Task: estimate the HSE result for tellurium dioxide (C2) (at 6 gigapascals).
Answer: volume 13.7 Å³/atom
As measured, TeO2 (P41212) at ambient pressure has a volume of 14.70 Å³/atom (diffraction).

Task: estimate the r²SCAN result for CaCo2Si2 (I4/mmm).
Answer: volume 14.8 Å³/atom

Q: What does HSE give for BaSr2PbSb2O (I4mm)?
A: The volume is 31.1 Å³/atom.

Task: estimate the SevenNet-0 (machine-learned potential) result for CaZrPbO5 (P-1).
Answer: volume 14.7 Å³/atom

Q: What does r2SCAN+rVV10 give for Lu2BiAsO8 (C2) ((001) in-plane biaxial strain of +2.4%) (remark: doubtful: the cells may differ in a second way, such as a distortion that only some of them made, so their differences needn't come from the stated change)?
A: The volume is 12.2 Å³/atom.

Task: estimate the PET-MAD-S 1.6 (machine-learned potential) result for strontium metaphosphate (P-31m).
Answer: volume 10.9 Å³/atom
In the lab, SrP2O6 (P21/c) shows a volume of 13.76 Å³/atom (diffraction).

Q: What does SevenNet-0 (machine-learned potential) give for TaTiW2 (P2/m)?
A: The volume is 16.6 Å³/atom.

Task: estimate the GGA-PBEsol result for Pb3Mg2Se2Te3 (Imm2).
Answer: volume 28.5 Å³/atom

Q: What does r2SCAN+D3(BJ) give for aluminum nitride (R3m)?
A: The volume is 10.3 Å³/atom.
Experimentally, AlN (P63mc) has a volume of 10.43 Å³/atom (diffraction).

Q: What does PET-MAD-S 1.6 (machine-learned potential) give for Pb2MgSSe2 (Imm2)?
A: The volume is 25.6 Å³/atom.

Task: estimate the MACE-MPA-0 (machine-learned potential) result for NbCoGa2 (P4/mmm) (ε_[100] = -3%, uniaxial).
Answer: volume 14.2 Å³/atom

Q: What does GGA-PBEsol give for ZnIn2 (Cmmm)?
A: The volume is 21.9 Å³/atom.

Q: What does PET-OMat-S (machine-learned potential) give for 2H-YCuO2 ((10-10) in-plane biaxial strain of -1.6%)?
A: The volume is 15.2 Å³/atom.

Task: estimate the r²SCAN result for Li3HF2 (Immm).
Answer: volume 8.0 Å³/atom

Q: What does r²SCAN give for SrYZn (I4/mmm)?
A: The volume is 32.2 Å³/atom.

Q: What does HSE give for SrCuSi (I4_1md)?
A: The volume is 22.5 Å³/atom.